First-principles data

compound & space group & case & functional & result & observed \\
\hline
tetragonal Al & I4/mmm, no. 139 & - & GGA-PBE & cell length a 2.857 Å; unit cell dimension c 4.039 Å & - \\
TiAl2 & Cmmm & - & GGA-PBEsol & cell length a 3.903 Å; unit-cell parameter b 12.06 Å; unit cell dimension c 3.975 Å; density ρ 3.614 g/cm3; ⟨dNN⟩ 2.712 Å; smallest interatomic separation 2.697 Å & a = 3.959, b = 12.094 Å (diffraction, on the paper's own axes); TiAl2 (I41/amd): density 3.512 g/cm³ (X-ray density) \\
Si2GeSn & P-4m2 & Mg substituting for Sn, under +2% of biaxial strain in the (001) plane, 12.5% Mg & GGA-PBEsol & cell length a 4.156 Å; unit cell dimension c 5.732 Å; average of the 4 shortest interatomic distances from the doping site 2.594 Å; ΔV/V (per-atom volumes) 0.652 % & - \\
B2 GaNi & Pm-3m, no. 221 & Mn_Ni center, sublattice concentration 1/16 & GGA-PBE & cell length a 2.921 Å; average of the 8 shortest interatomic distances from the doping site 2.541 Å; ΔV/V (per-atom volumes) 0.266 % & - \\
InBiSe3 & - & 2D sheet & GGA-PBE & cell length a 4.080 Å; unit-cell parameter b 7.126 Å; thickness between the outermost atoms 6.805 Å & - \\
rhombohedral SiTiN2 & R-3m, no. 166 & W_Ti center, sublattice concentration 1/7 & GGA-PBE & cell length a 2.776 Å; unit cell dimension c 15.72 Å; average of the 6 shortest interatomic distances from the doping site 2.244 Å; ΔV/V (per-atom volumes) 0.750 % & - \\
WO3 & Pm-3m & F substituting for O, 1 in 24 & GGA-PBEsol & cell length a 3.813 Å; average of the 2 shortest interatomic distances from the doping site 1.999 Å; ΔV/V (per-atom volumes) 0.337 % & - \\
Ga3As2Sb & P3m1 & - & r2SCAN meta-GGA & cell length a 4.123 Å; unit cell dimension c 20.21 Å & - \\